First-principles data

| Crystal | Symmetry | System | Theory | V/N [A^3/atom] | experiment |
|---|---|---|---|---|---|
| hcp La | P63/mmc | - | GGA-PBEsol | 34.7 | La (Fm-3m): volume = 37.13 Å³/atom (diffraction) |
| AgSn | P63/mmc | - | DFT-LDA | 22.0 | - |
| NiSi | Pmmn | - | PET-MAD-S 1.6 (machine-learned potential) | 11.3 | NiSi (Pnma): volume = 12.15 Å³/atom (diffraction) |
| α-quartz SiO2 | P3221 | +2% uniaxial strain along [1-100] | CHGNet 0.3.0+D3(BJ) (machine-learned potential) | 12.9 | unstrained SiO2 (P3221): volume = 12.55 Å³/atom (diffraction) |
| Hf2Mo2CN3 | P-6m2 | +3% [11-20] uniaxial strain | PET-MAD-S 1.6 (machine-learned potential) | 11.3 | - |
| rock-salt TaC | - | - | vdW-DF-cx | 11.1 | volume = 11.04 Å³/atom (diffraction) |
| TaNbO5 | Pmn2_1 | - | GGA-PBE | 14.2 | - |
| Ti2CN | P4/mmm | at p = 8 GPa | GFN1-xTB (tight binding) | 9.2 | - |
| SnSi7C5Ge3 | Pm | - | GGA-PBEsol | 13.6 | - |
| Sn3CdZnSe5 | Cm | - | DFT-LDA | 23.9 | - |
| GaInN2 | P3m1 | - | PET-OMat-S (machine-learned potential) | 13.9 | - |
| Si5GeN8 | Cc | - | GFN1-xTB (tight binding) | 11.6 | - |